First-principles data

LDA run on rhombohedral Sm2YCdZn4 (R-3m, rhombohedral), -3% uniaxial strain along [0001] finished: mean atomic volume = 20 Å3/atom
PET-OMat-S+D3(BJ) (machine-learned potential) run on triclinic ordered Sb2Se0.5Te2.5 (P1, triclinic), +1% biaxial strain in the (100) plane finished: mean atomic volume = 31 Å3/atom
PBE+D4 run on In3AlPSb3 (R3m) finished: mean atomic volume = 25 Å3/atom
GGA-PBEsol run on delta-Pd2Al3 (P-3m1, trigonal), -1.5% biaxial strain in the (11-20) plane finished: mean atomic volume = 15 Å3/atom
MACE-MPA-0 (machine-learned potential) run on trigonal GeSiCSn (P3m1, trigonal), -3% biaxial strain in the (0001) plane finished: mean atomic volume = 18 Å3/atom
PBE+D4 run on beta-HgS (F-43m) finished: mean atomic volume = 26 Å3/atom; vs expt.: volume = 25.05 Å³/atom (diffraction)
GGA-PBE run on cubic MoSi (P2_13, cubic) finished: mean atomic volume = 15 Å3/atom
vdW-DF-cx run on monoclinic ordered MgS0.25Se0.75 (Pm, monoclinic) finished: mean atomic volume = 26 Å3/atom